DFT results

Within HSE06, Ti$_2$Sn [P6$_3$/mmc] is found to have a D(E) averaged from about 0.4 eV below to about 0.4 eV above E$_F$ of 0.444 states/eV per atom. A mercury substitutional on gold (Hg$_{Au}$) in Pd$_2$AuZn [P4/mmm] (1 in every 8 substituted) was studied in AM05, where its D(E) averaged from about 0.4 eV below to about 0.4 eV above E$_F$ equals 0.272 states/eV per atom. Ta$_2$Se [P4/nmm] was studied in rVV10, where its V/N equals 19.8 A^3/atom. In the lab, Ta2Se (P4/nmm) shows a volume of 18.67 Å³/atom (diffraction). Within r2SCAN+rVV10, a neutral lithium interstitial (Li$_{i}$) in BeB$_2$C$_2$ [Pmmn] (supercell size: 40 atoms) is found to have a calculated HOMO-LUMO gap of 0.000 eV. Mn5FeNi4 [P4/m] was studied in EV93, where its calculated energy gap equals 0.00 eV. Within r2SCAN, Pd$_4$Ag$_3$Cu [C2/m] is found to have a lattice parameter a of 5.565 Å, a unit-cell edge length b of 5.565 Å and a lattice parameter c of 8.395 Å. The (101) surface of Zr4GaSi [P4/mcc] (6.2 Å film) was studied in r2SCAN+SOC, where its WF equals 3.41 eV. MgRh2Si [Cmcm] was studied in r2SCAN, where its lattice parameter a equals 2.989 Å, its unit-cell edge length b equals 10.96 Å, its lattice parameter c equals 6.962 Å, its volumetric mass density equals 7.519 g/cm3, its nearest-neighbor distance averaged over all atoms equals 2.476 Å and its minimum interatomic distance equals 2.380 Å. GaAl2PAs2 [P3m1] was studied in HSE06, where its calculated maximum gap around the Fermi energy equals 1.954 eV and its calculated HOMO-LUMO gap equals 1.954 eV. A neutral indium-on-arsenic antisite (In$_{As}$) (site 2 of 4) in In$_2$AlPAs$_2$ [P3m1] (supercell size: 48 atoms) was studied in AM05, where its calculated HOMO-LUMO gap equals 0.000 eV. K$_3$Ir$_2$O$_6$ [R-3] was studied in revM06 (remark: doubtful), where its calculated maximum gap around the Fermi energy equals 2.229 eV and its calculated HOMO-LUMO gap equals 2.229 eV. Within rMGGAC, SnAs [I4mm] is found to have a calculated energy gap of 0.00 eV. Sc$_3$Ru$_2$Al(101) surface [P4/mmm] (film thickness 12.3 Å) was studied in HSE06, where its WF equals 3.76 eV. IrGa$_2$(10-10) surface [P-62m] (film thickness 18.4 Å) was studied in HSE06 (remark: doubtful: it includes the strain energy of another functional's geometry), where its surface energy per unit area equals 1.49 J m-2. Within PET-OMat-S (machine-learned potential), Ta$_2$Mo$_4$RuIr [Pmmm] is found to have a V/N of 16.1 A^3/atom. A gallium substitutional on copper (Ga$_{Cu}$) in Cu$_3$AsS$_4$ [P-43m] (1 in every 12 substituted) was studied in LDA, where its D(E) averaged from about 0.4 eV below to about 0.4 eV above E$_F$ equals 0.388 states/eV per atom. ZrV$_6$Fe$_2$ [C2/m] was studied in PBEsol, where its D(E) averaged from about 0.4 eV below to about 0.4 eV above E$_F$ equals 0.998 states/eV per atom, its polycrystalline shear modulus in the Voigt-Reuss-Hill approximation equals 59.31 GPa, its polycrystalline Young's modulus (Hill) equals 161.9 GPa, its highest Γ-point phonon frequency of the simulation cell equals 310.6 cm-1, its Poisson's ratio from the Hill-averaged bulk and shear moduli equals 0.364 and its v$_L$ (polycrystal) equals 6.213 km s⁻¹. Mo$_3$Ge$_2$Si$_4$ [I4/mmm] was studied in r2SCAN, where its lattice parameter a equals 3.241 Å and its lattice parameter c equals 23.84 Å. Within HSE06, Y$_3$Pt$_2$Si$_3$ [Cmcm] is found to have a D(E) averaged from about 0.4 eV below to about 0.4 eV above E$_F$ of 0.246 states/eV per atom. Within PBEsol, Pb8SeS5Te2 [Fmm2] is found to have a formation energy from the elements of -0.46 eV/atom. An indium substitutional on gallium (In$_{Ga}$) in WNi$_6$Ga [P4/mmm] (1 in every 4 substituted) was studied in HSE06, where its D(E) averaged from about 0.4 eV below to about 0.4 eV above E$_F$ equals 0.536 states/eV per atom. Within PBEsol, benitoite-type BaSi$_4$O$_9$ is found to have a formation energy from the elements of -2.97 eV/atom. Within LDA, NbWSiC$_3$ [P3m1] is found to have a D(E) averaged from about 0.4 eV below to about 0.4 eV above E$_F$ of 0.435 states/eV per atom. Within HSE06, a neutral sodium vacancy (V$_{Na}$) in KNaPdS$_2$ [Cmc2$_1$] (supercell size: 50 atoms) is found to have a calculated maximum gap around the Fermi energy of 2.034 eV, a calculated HOMO-LUMO gap of 0.000 eV, a total spin moment per cell of 1 μB and a largest on-site spin moment of 0.172 μB. PtPd$_2$Te$_3$Se$_3$ [P3m1] was studied in PBEsol, where its lowest zone-center optical phonon frequency (negative if imaginary) equals 36.71 cm-1. Within PET-OMat-S (machine-learned potential), Ti$_8$Ta [I4/mmm] is found to have a formation energy from the elements of 0.07 eV/atom. Within HSE06, a neutral tin vacancy (V$_{Sn}$) (site 2 of 4) in AuCu$_3$Sn$_4$ [P-3m1] (supercell size: 48 atoms) is found to have a D(E) averaged from about 0.4 eV below to about 0.4 eV above E$_F$ of 0.295 states/eV per atom. PrNiZn [P-62m] was studied in PBEsol, where its lattice parameter a equals 6.728 Å and its lattice parameter c equals 3.974 Å. AgNO$_3$ [P2$_1$2$_1$2] was studied in HSEsol, where its calculated minimum vertical band gap equals 4.131 eV. The (100) surface of Cu2ZnAl2 [Pmmn] (4.1 Å film) was studied in r2SCAN, where its WF equals 4.47 eV. Within PBEsol, a silver substitutional on iridium (Ag$_{Ir}$) in Ta$_2$NbIr [P4$_2$/mmc] (1 in every 8 substituted) is found to have an energy of substitution of 2.69 eV. Within r2SCAN, an aluminum substitutional on nickel (Al$_{Ni}$) in HfNi$_2$Si$_2$ [I4/mmm] (1 in every 10 substituted) is found to have a lattice parameter a of 3.706 Å, a lattice parameter c of 9.814 Å, an average distance from the impurity site to the 4 nearest atoms of 2.402 Å and an atomic volume change ΔΩ/Ω$_0$ of 1.326 %.